ZnTlGaO4 [R3m, No. 160] by PET-MAD-S 1.6+D3(BJ) (machine-learned potential) -> volume per atom 12.1 Å^3/atom
cubic CdSe [F-43m, No. 216] by DFT-PBE -> bulk modulus K 45 GPa [measured: CdSe (wurtzite, P63mc): bulk modulus = 53 GPa]